DFT results

With DFT-r2SCAN, we obtain for Al3 Mo5 (space group Imm2, orthorhombic) an atomic volume of 15 A^3/atom.
Calculations on B1 In3 P4 (space group Imm2, orthorhombic) (-2.4% isotropic strain within the (001) plane) with PET-MAD-S 1.6 (machine-learned potential) yield an atomic volume of 22 A^3/atom.
Calculations on Zr7AlN2 (space group Fm-3m) with PET-MAD-S 1.6 (machine-learned potential) yield an atomic volume of 18 A^3/atom.
When S2 Ta1 (Fmm2) at ambient pressure is measured, the volume is 35.06 Å³/atom (diffraction). Calculations on S2 Ta1 (space group R-3m, rhombohedral) (P = 4 GPa) with DFT (LDA) yield an atomic volume of 17 A^3/atom.
With PET-MAD-S 1.6 (machine-learned potential), we obtain for Na1 P1 Zn1 (space group P-6m2, hexagonal) an atomic volume of 20 A^3/atom.
Calculations on HfS3 (space group P21/m) (+1% uniaxial strain along [010]) with PET-MAD-S 1.6+D3(BJ) (machine-learned potential) yield an atomic volume of 20 A^3/atom.
As measured, Bi2 Se2 Te1 (R-3m) has a volume of 29.43 Å³/atom (diffraction). Calculations on Bi2 Se2 Te1 (space group R3m, rhombohedral) with rev-vdW-DF2 yield an atomic volume of 31 A^3/atom.
Calculations on Fe1 I1 Na1 O6 (space group P312, trigonal) (P = 5 GPa) with PET-OMat-S (machine-learned potential) yield an atomic volume of 12 A^3/atom.
Calculations on Ge1 Si13 (space group Cm, monoclinic) (+0.8% axial strain in the [010] direction) with PET-OMAD-S (machine-learned potential) yield an atomic volume of 20 A^3/atom.
With DFT-PBEsol, we obtain for Al3 Cu3 Rh1 (space group R3m, rhombohedral) an atomic volume of 13 A^3/atom.
Calculations on Co2 Ta1 Y2 (space group Immm, orthorhombic) (+3% isotropic strain within the (001) plane) with SOGGA yield an atomic volume of 19 A^3/atom.
With r2SCAN+rVV10+SOC, we obtain for F1 I1 Te1 Zr1 (space group R3m, rhombohedral) an atomic volume of 25 A^3/atom.
With EAM (force field), we obtain for Au1 Cu7 (space group Fm-3m, cubic) an atomic volume of 13 A^3/atom.
Calculations on Ti3Cu4SiGe (space group P-6) with PET-OMAD-S (machine-learned potential) yield an atomic volume of 14 A^3/atom.
With DFT (LDA), we obtain for Ga2Al4P3As3 (space group P3m1) an atomic volume of 21 A^3/atom.
Calculations on Sc2InB2N5 (space group R3m) (at 1.5 GPa) with DFT-PBEsol yield an atomic volume of 11 A^3/atom.